Computed values

Zn₅HgO₆ [C2/m] | r²SCAN | average volume per atom: 10.5 Å3/atom
Ti₂TaSn [Cmcm] | optPBE-vdW | average volume per atom: 18.2 Å3/atom
Ga₂GeSe [I-42d], P = 6 GPa | MACE-MPA-0+D3(BJ) (machine-learned potential) | average volume per atom: 21.8 Å3/atom
corundum V₂O₃ [R-3c], (11-20) biaxial strain, ε = -1% | PET-OMat-S (machine-learned potential) (remark: doubtful: it relaxed to a cell whose proportions differ from the given one's by over 8%) | average volume per atom: 10.6 Å3/atom; vs observed: unstrained V2O3 (R-3c): volume 9.86 Å³/atom (diffraction)
CdRuPdIn [F-43m] | HSE | average volume per atom: 16.6 Å3/atom
BaSiN₂ [I-42d], (110) biaxial strain, ε = +2.4% | HSE | average volume per atom: 14.6 Å3/atom; vs observed: unstrained BaSiN2 (Cmce): volume 15.09 Å³/atom (150 K, diffraction)
VCo₃S₄ [P-43m] | HSE | average volume per atom: 16.6 Å3/atom
Zr₂PdAu₃Al₂ [P3m1] | MACE-MPA-0 (machine-learned potential) | average volume per atom: 18.3 Å3/atom
Ni₅PtCo₂ [I4/mmm] | r²SCAN | average volume per atom: 11.4 Å3/atom
gamma'-MoC | r²SCAN | average volume per atom: 10.4 Å3/atom
Ba₂LaFeO₆ [Fm-3m] | PBEsol+U (remark: not the ground state) | average volume per atom: 14.5 Å3/atom
Sr₂Cu₂CdO₂S₂ [I4/mmm] | OFR2 | average volume per atom: 16.8 Å3/atom